DFT results

Ti5MnIr6 [Immm], neutral Ir vacancy (13-fold site), 24-atom cell / PBEsol / density of states within about 0.4 eV of the Fermi level: 0.658 states/eV per atom / spin polarisation near the Fermi level: -8.02 % / net spin moment of the cell: 2.224 μB / largest spin moment on one atom: 1.861 μB
trigonal Zr6CO2 [P-31m] / LDA / density of states within about 0.4 eV of the Fermi level: 0.870 states/eV per atom
Sr2AuN [R3m], (11-20) surface, 3.8 Å film / HSE06 / surface energy: 0.46 J/m²
tetragonal rubidium sodium manganese fluoride Rb2NaMnF6 [I4/mmm] / r²SCAN / lattice constant a: 5.873 Å / lattice constant c: 8.706 Å [observed: a = 5.915, c = 8.66 Å (diffraction)]
VW [Pm-3m], neutral B interstitial, 32-atom cell, W-rich / r²SCAN+D3(BJ) / defect formation energy: 0.87 eV
Hf2Ti4In3 [C2/m], (100) surface, 13.8 Å film / HSEsol / density of states within about 0.2 eV of the Fermi level: 0.544 states/eV per atom
(11-20) rhombohedral francium niobium fluoride FrNbF6 surface [R-3], t_film = 4.1 Å / PBEsol / calculated smallest direct gap: 5.743 eV
Sc4WRu5 [P4/mmm], (110) surface, 4.4 Å film / r²SCAN / work function: 3.90 eV
tetragonal Ba4SbTe2Cl [I4/mmm] / MACE-MPA-0 (machine-learned potential) / lowest optical phonon at the zone centre (negative if imaginary): 18.52 cm⁻¹
tetragonal barium niobium oxide Ba2Nb5O9 [P4/mmm], Ba-site Cs, 1 out of 4 / PET-MAD-S 1.6 (machine-learned potential) / substitution energy: 2.44 eV
monoclinic Mg2Ge2SbAs3 [C2] / HSE06 / calculated band gap: 1.23 eV
tetragonal MgPd7As2Te2 [I4/mmm], Te-site Cl, 1 out of 4 / r²SCAN (remark: doubtful) / substitution energy: 0.16 eV